CoC6N6H3 (P-31m): calculated and measured properties

Lattice constant c
- calculated, HSE06: 5.531 Å
- calculated, r²SCAN: 5.6 Å
- expt.: 5.7 Å (trigonal)
- expt.: 5.718 Å (8 K, neutron powder diffraction)

Lattice constant a
- calculated, r²SCAN: 6.405 Å
- calculated, HSE06: 6.51 Å
- expt.: 6.412 Å (8 K, neutron powder diffraction)
- expt.: 6.43 Å (trigonal)